cubic Y₄Ir₇Pb₆ (space group Im3̄m), using the Y₄Ir₇Ge₆ cell parameters | HSE06 | computed Eg: 0.00 eV
ZrSnS2Se2 (space group Cm), +1.5% biaxial strain in the (010) plane | r²SCANh | computed Eg: 0.61 eV
rocksalt stannous selenide (space group Fm3̄m), under biaxial strain of +2.25% in the (111) plane | HSE06 | computed Eg: 0.00 eV [measured: unstrained SnSe (orthorhombic distorted rocksalt): band gap = 0.9 eV]
orthorhombic Sc₃Pt (space group Cmcm) | PBEsol | computed Eg: 0.00 eV
rhombohedral ordered GaTe₀.₅S₀.₅ (space group R3m), [11̄00] axis strained uniaxially by -1% | HSE06+D3 | computed Eg: 1.39 eV
C6H8O4 (space group P1), at 4 GPa | HSE06+D3(BJ) | computed Eg: 4.57 eV
orthorhombic ordered Hf₀.₇₅Zr₀.₂₅Ru (space group Fmmm) | HSE06 | computed Eg: 0.00 eV
monoclinic C₁₄H₂₄N₂NiO₁₅P₄ (space group C2/c), at a pressure of 1 GPa | LDA+U | computed Eg: 3.06 eV
monoclinic Mg₂Zn₄SSe₅ (space group Cm) | HSE06 | computed Eg: 2.80 eV
rhombohedral SnCdZn₅O₇ (space group R3m) | r2SCAN | computed Eg: 0.00 eV
alpha-germanium(II) telluride, [11̄00]–[112̄0] shear strain: +1.5% | OFR2 | computed Eg: 0.31 eV [measured: unstrained GeTe (distorted rock salt, R3m): band gap = 0.6 eV]
monoclinic LaAuAl (space group C2/m) | HSE06 | computed Eg: 0.00 eV
trigonal NaLiVF₆ (space group P312) | vdW-DF-cx | computed Eg: 0.00 eV
Li2PbGeS3Se (space group Cm), Cm order with 50% unlike pairs | rSCAN | computed Eg: 2.34 eV
orthorhombic CsRbLi₂Br₄ (space group Imm2), [100]–[010] shear strain: +3.6% | vdW-DF-C09 | computed Eg: 4.32 eV
LaCdIn (space group P63mc) | PBEsol | computed Eg: 0.00 eV
orthorhombic In₂LaPt (space group Cmcm), using the Mg₂LaPt cell parameters | BEEF-vdW | computed Eg: 0.00 eV
monoclinic C₅H₁₁NO₅ (space group Cc) | DD-r²SCANH | computed Eg: 9.68 eV
orthorhombic InAl₄P₂As₃ (space group Imm2), using the InGa₄P₂As₃ cell parameters | HSE06 | computed Eg: 1.66 eV
trigonal Mg₄Cd₄S₇Se (space group P3m1), using the Mg₄Zn₄S₇Se cell parameters | TASK | computed Eg: 3.68 eV
tetragonal Mn₃Pd₄In (space group I4/mmm), at a pressure of 4 GPa | PBEsol (remark: not the ground state) | computed Eg: 0.00 eV
rhombohedral Ti₃PtS₈ (space group R3̄m), under biaxial strain of +3% in the (0001) plane | GW (G₀W₀@HSE06) | computed Eg: 1.32 eV
monoclinic NbAl₆ (space group C2/m), +1.6% axial strain along [001] at fixed cross-section | HSE06 | computed Eg: 0.00 eV
rhombohedral InGa₃Al₃P₇ (space group R3m) | r²SCAN+D3(BJ)-ATM+SOC | computed Eg: 1.47 eV
Co2AgSi4 (space group R-3m) | PBEsol+DMFT | computed Eg: 0.00 eV
monoclinic hafnium germanate (space group Pc) | HSE06@PBE | computed Eg: 5.51 eV
AuIn2 (space group Fm-3m), -0.75% uniaxial strain along [111] | HISS | computed Eg: 0.00 eV [measured: unstrained AuIn2 (Fm-3m): band gap = 0 eV (a metal, no gap)]
triclinic IAtCl₂ (space group P1̄) | HISS+SOC | computed Eg: 1.53 eV
tetragonal magnesium boronitride (space group P4/mmm) | SOGGA11 (remark: doubtful: the gap is so narrow that the bands may be crossed or inverted) | computed Eg: 0.06 eV
rhombohedral MgHg₂Be₂Te₅ (space group R3m) | M06-HF | computed Eg: 6.29 eV
trigonal PbHgZn₂Se₄ (space group P3m1) | PBEsol | computed Eg: 0.73 eV
PbBi2S4 (space group R-3m), -3% biaxial strain in the (0001) plane, other dimensions held | rev-vdW-DF2 | computed Eg: 0.61 eV